Calculated properties

crystal  space group  functional  volume [Å³ per atom]  measured
BeCd$_2$HgTe$_4$  Pm, #6  PET-MAD-S 1.6 (machine-learned potential)  32  -
CsCl-type MnZn  -  SevenNet-l3i5 (machine-learned potential)  14  volume 14.47 Å³/atom (diffraction)